DFT results

We ran HSE06 on hexagonal BaSnO3 in P6_3/mmc and found that its computed smallest direct gap is 2.91 eV and its computed E_g (with SOC) is 2.91 eV. In experiments on BaSnO3 (cubic perovskite, Pm-3m), the smallest direct gap is 3.5 eV (approximate). In experiments on BaSnO3 (perovskite, Pm-3m), the band gap is 3.1 eV.
When trigonal MgZn3BeSe5 in P3m1 is calculated with HSE06, the computed band gap E_g is 2.61 eV.
When the (01-12) surface of Mg8TiHg7 in R3m is calculated with r2SCAN (remark: on the Mg3TiHg4 side of (01−12), next to Ti), the H2 dissociation barrier starting from the gas-phase molecule at the r2SCAN level is 0.05 eV, the DFT-r2SCAN reaction barrier for H2 dissociation from the adsorbed molecular precursor is 0.40 eV and the E_TS for H2 dissociation in r2SCAN is 0.05 eV.
We ran r2SCAN on hexagonal LiNbW3S8 in P6_3/mmc and found that its ρ_calc is 6.30 g/cc, its energy above the lowest-energy combination of other phases is 4 meV/atom and its crystal binding energy relative to isolated atoms is 5.36 eV per atom.
We ran HISS on rhombohedral Cd4ZnS5 in R3m and found that its computed E_g (HISS) is 2.67 eV and its computed excess of the smallest direct bandgap over the fundamental bandgap at the HISS level is 0.00 eV.
We ran r2SCAN on tetragonal MnN in P4 and found that its shear elastic modulus is 118 GPa and its elastic modulus is 295 GPa.
We ran r2SCAN on tetragonal GeSi4C5 in I-4 and found that its shear elastic modulus is 194 GPa and its elastic modulus is 450 GPa.
When trigonal Ti3Ag2B4 in P-3m1 is calculated with r2SCAN, the net magnetic moment μ is 0.00 μB per atom.
We ran r2SCAN on the (01-12) surface of trigonal LaAlSi2 in P-3m1 and found that its work function is 3.48 eV.
When the (310) surface of Ba4ZnO in Cmcm is calculated with PET-MAD, the adsorption energy of intact NH3 from a machine-learned potential, with geometries optimized by the same potential is -0.60 eV.
When rhombohedral Sc2CO in R-3m is calculated with the study of doping limits (r²SCAN, against HSE06's band edges), the n-type doping limit (E_CBM − E_F) is -0.84 eV, the p-type dopability limit above the valence band edge is 0.40 eV and the doping limit (lesser of n-type and p-type) is -0.84 eV.
We ran RPBE on the (001) surface of DyCo2B2 in I4/mmm and found that its DFT (RPBE) adsorption energy for C* is 2.58 eV.
When the (001) surface of tetragonal Y5CSe4 in I4/m is calculated with r2SCAN, the work function is 2.49 eV.
When monoclinic Sr7HgSc16Se32 in Cm is calculated with HSEsol, the E_form is -1.99 eV per atom.
When 4H-SiC in P6_3mc is calculated with HSE06, the atomic volume is 10.3 A^3/atom. In experiments on SiC (R3m), the volume is 10.33 Å³/atom (diffraction).
When the (20-23) surface of hexagonal TiWC2 in P6_3/mmc is calculated with r2SCAN, the surface formation energy is 2.93 J m-2.
When orthorhombic BaPtO3 in Pnma is calculated with HSE06, the computed smallest direct gap is 3.76 eV.
When orthorhombic SrRuO3 in C222_1 is calculated with r2SCAN, the maximum local magnetic moment is 0.87 Bohr magnetons, the J_s is 0.00 T, the magnitude of the spin polarisation of the Fermi-level density of states is 0.00 % and the min(E_non-FM) − E_FM is -37 meV per magnetic atom. Experiment gives SrRuO3 (Pnma) a saturation magnetisation of 0.2 T. Experiment gives SrRuO3 (perovskite, Pnma) an ordered moment of 1.4 μB (for Ru, neutron diffraction).
When As2Te2S in R-3m is calculated with rev-vdW-DF2, the net magnetic moment μ is 0.00 μB per atom.
When Hf3Cu2Ag in P4/nmm is calculated with r2SCAN (remark: the magnetic order is undecided), the maximum local magnetic moment is 0.27 Bohr magnetons, the J_s is 0.12 T, the magnitude of the spin polarisation of the Fermi-level density of states is 6 % and the min(E_non-FM) − E_FM is 1.6 meV per magnetic atom.
We ran r2SCAN on tetragonal Ti4MoCo3 in P4/mmm (remark: the magnetic order is undecided) and found that its net magnetic moment μ is 0.26 μB per atom.
When monoclinic Sc2Ge3Br12 in Pm is calculated with r²SCAN+rVV10, the ρ_calc is 4.17 g/cc, the energy above the lowest-energy combination of other phases is 17 meV/atom and the crystal binding energy relative to isolated atoms is 3.46 eV per atom.
We ran HSE06 on Hf2Ni2AlSb in I-42d and found that its computed smallest direct gap is 0.65 eV and its computed E_g (with SOC) is 0.58 eV.
We ran r²SCAN+rVV10 on KHf20HTe8 in P1 and found that its E_form is -0.51 eV per atom.